{"formula": "wurtzite InP", "sg": "P63mc", "lab value": "InP (F-43m): volume = 25.27 Å³/atom (diffraction)", "xc": "GFN1-xTB (tight binding)", "atomic volume [Å³/atom]": 26.7}
{"formula": "CuAu-ordered GaAlN2", "sg": "P-4m2", "xc": "PBEsol", "atomic volume [Å³/atom]": 10.9}
{"formula": "Sc2PbTe4", "sg": "Pnma", "xc": "PBE", "atomic volume [Å³/atom]": 31.2}
{"formula": "TaNbAsP", "sg": "Imm2", "case": "(010)-plane biaxial strain: -1.5%", "xc": "PET-OMat-S (machine-learned potential)", "atomic volume [Å³/atom]": 16.6}
{"formula": "Ge3Si3N8", "sg": "Pm", "xc": "PBEsol", "atomic volume [Å³/atom]": 11.4}
{"formula": "Ru2MoNi", "sg": "P2/m", "xc": "PET-OMat-S (machine-learned potential)", "atomic volume [Å³/atom]": 13.8}
{"formula": "LiAgIn2", "sg": "F-43m", "xc": "revPBE", "atomic volume [Å³/atom]": 21.8}
{"formula": "GeHf2O6", "sg": "C222", "case": "+1% biaxial strain in the (100) plane", "xc": "PBE", "atomic volume [Å³/atom]": 22.7}
{"formula": "MoC", "sg": "P63/mmc", "xc": "PET-OMAD-S (machine-learned potential)", "atomic volume [Å³/atom]": 11.8}
{"formula": "SnSSe", "sg": "Cm", "xc": "PET-OMAD-S+D3(BJ) (machine-learned potential)", "atomic volume [Å³/atom]": 22.4}
{"formula": "wurtzite AlSb", "sg": "P63mc", "case": "+2% biaxial strain in the (10-10) plane", "lab value": "unstrained AlSb (F-43m): volume = 28.86 Å³/atom (diffraction)", "xc": "PBEsol", "atomic volume [Å³/atom]": 29.9}
{"formula": "In2GaAs3", "sg": "P3m1", "xc": "r²SCAN", "atomic volume [Å³/atom]": 26.5}
{"formula": "rutile-type CaBr2", "case": "uniaxial [110] strain of +2%", "lab value": "unstrained CaBr2 (Pnnm): volume = 32.74 Å³/atom (diffraction)", "xc": "PBE", "atomic volume [Å³/atom]": 35.1}
{"formula": "Ti2ZnSn", "sg": "Pmmm", "case": "at 6 GPa", "xc": "PBEsol", "atomic volume [Å³/atom]": 16.0}
{"formula": "Li2ZnSnS4", "sg": "I-42m", "case": "uniaxial [100] strain of -1.5%", "xc": "r²SCAN", "atomic volume [Å³/atom]": 21.1}
{"formula": "Cd2HfSiN4", "sg": "Pc", "xc": "SevenNet-0 (machine-learned potential)", "atomic volume [Å³/atom]": 14.1}
{"formula": "Cu2NiSn", "sg": "Pm", "case": "-0.5% uniaxial strain along [100]", "lab value": "unstrained Cu2NiSn (Fm-3m): volume = 13.26 Å³/atom (diffraction)", "xc": "PBEsol", "atomic volume [Å³/atom]": 13.3}
{"formula": "SbInSe2Te", "sg": "R3m", "xc": "SevenNet-0+D3(BJ) (machine-learned potential)", "atomic volume [Å³/atom]": 27.3}
{"formula": "Al3NPAs", "sg": "Imm2", "xc": "PBEsol", "atomic volume [Å³/atom]": 17.0}
{"formula": "ScInN2", "sg": "C2/m", "xc": "PBEsol", "atomic volume [Å³/atom]": 11.9}
{"formula": "Pb3ZrTi2O9", "sg": "Pmm2", "case": "(001)-plane biaxial strain: +1%", "xc": "PBEsol", "atomic volume [Å³/atom]": 13.4}
{"formula": "V4Co6BGe6", "sg": "P-31m", "xc": "PBE", "atomic volume [Å³/atom]": 12.8}
{"formula": "Pt2Mo-type VNi2", "sg": "Immm", "case": "+2% uniaxial strain along [100]", "lab value": "unstrained VNi2 (Immm): volume = 11.57 Å³/atom (diffraction)", "xc": "PBEsol", "atomic volume [Å³/atom]": 11.1}
{"formula": "Li4NbO4", "sg": "I4/m", "case": "(001)-plane biaxial strain: +1.5%", "xc": "PET-OMAD-S (machine-learned potential)", "atomic volume [Å³/atom]": 10.8}